First-principles data

B2 RuTi [Pm-3m, No. 221]
functional: DFT (PBEsol)
remark: doubtful: it includes the strain energy of another functional's geometry
formation enthalpy: -0.77 eV/atom
observed: formation enthalpy -154 kJ/mol (calorimetry)

WMo2ReS8 [P-6m2, No. 187]
functional: PW91
remark: doubtful: it includes the strain energy of another functional's geometry
formation enthalpy: -0.86 eV/atom

W3MoTe8 [Imm2, No. 44]
functional: SCAN
remark: doubtful: it includes the strain energy of another functional's geometry
formation enthalpy: -0.08 eV/atom

Fe2Ni3Zn [P4/mmm, No. 123]
functional: MACE-MPA-0 (machine-learned potential)
formation enthalpy: -0.10 eV/atom

MgCd3S2Se2 [P3m1, No. 156]
functional: DFT (PBEsol)
formation enthalpy: -0.79 eV/atom

AlRhCo2 [Pmmm]
functional: MACE-MPA-0 (machine-learned potential)
formation enthalpy: -0.22 eV/atom

Pr2PdO4 [I4/mmm, No. 139]
functional: DFT (PBEsol)
remark: doubtful: the cells may be in different spin or electronic states, so their differences needn't come from the stated change
formation enthalpy: -2.52 eV/atom

W3TiSi8 [Immm, No. 71]
functional: PET-OMat-S (machine-learned potential)
formation enthalpy: -0.36 eV/atom

Cd2SSe [Cm], Cm order with 50% unlike pairs
functional: WC
formation enthalpy: -0.60 eV/atom

CoNiAl2 [Imm2, No. 44]
functional: MACE-MPA-0 (machine-learned potential)
formation enthalpy: -0.63 eV/atom

Ag2TaNbO6 [R3, No. 146]
functional: DFT (PBEsol)
remark: doubtful: it includes the strain energy of another functional's geometry
formation enthalpy: -1.93 eV/atom

β-trigermanium tetranitride
functional: DFT (LDA)
remark: doubtful: it includes the strain energy of another functional's geometry
formation enthalpy: -0.38 eV/atom
observed: Ge3N4 (phase not stated): formation enthalpy -15.7 kcal/mol (298 K)

cubic thallous iodide
functional: SevenNet-l3i5 (machine-learned potential)
formation enthalpy: -0.74 eV/atom
observed: TlI (Cmcm): formation enthalpy -123.8 kJ/mol (298 K)

InGaTe2 [I222, No. 23]
functional: PET-MAD-S 1.6 (machine-learned potential)
formation enthalpy: -0.32 eV/atom

AuIn3 [C2/m, No. 12]
functional: RPBE+D3
remark: doubtful: it includes the strain energy of another functional's geometry
formation enthalpy: -0.05 eV/atom

LiNbO3-type GaFeO3 [R3c, No. 161]
functional: DFT (PBEsol)
remark: not the ground state
formation enthalpy: -1.51 eV/atom

CaC2-type barium dioxide
functional: DFT (PBE)
formation enthalpy: -1.92 eV/atom
observed: formation enthalpy -151.9 kcal/mol (single crystal, 298 K)

Hf2Zr3Ti3Si8 [Pmm2, No. 25]
functional: SCAN
remark: doubtful: it includes the strain energy of another functional's geometry
formation enthalpy: -0.50 eV/atom

TiCo2Bi [Fm-3m, No. 225]
functional: DFT (PBE)
formation enthalpy: 0.07 eV/atom

AlInGa2O6 [Cm, No. 8]
functional: MACE-MPA-0 (machine-learned potential)
formation enthalpy: -2.14 eV/atom

AlTaC2 [P3m1, No. 156]
functional: DFT (PBEsol)
formation enthalpy: 0.09 eV/atom

Cd3SSeTe [Cm, No. 8]
functional: DFT (PBE)
formation enthalpy: -0.56 eV/atom

LaAsO3 [P21/m]
functional: r2SCAN+rVV10
remark: doubtful: it includes the strain energy of another functional's geometry
formation enthalpy: -2.76 eV/atom

Ti2Sn3O10 [Cmmm, No. 65]
functional: DFT (PBE)
formation enthalpy: -2.15 eV/atom